Calculated properties

At the r²SCAN level, Au4PbSnP4 [Amm2] ((001) in-plane biaxial strain of -1.5%) shows a cell volume per atom of 20 A^3/atom.
According to PET-MAD-S 1.6 (machine-learned potential), ordered Zr0.5Ti0.5O2 [Cm] ((010) in-plane biaxial strain of +1.2%) has a cell volume per atom of 14 A^3/atom.
Experiment gives unstrained CoFe (Pm-3m) a volume of 11.66 Å³/atom (diffraction). According to PBE, CoFe [Amm2] (-1.5% [001] uniaxial strain) has a cell volume per atom of 11 A^3/atom.
In the lab, ScN (Fm-3m) shows a volume of 10.94 Å³/atom (diffraction). According to PBEsol, ScN [P63/mmc] (started as NiAs type) has a cell volume per atom of 12 A^3/atom.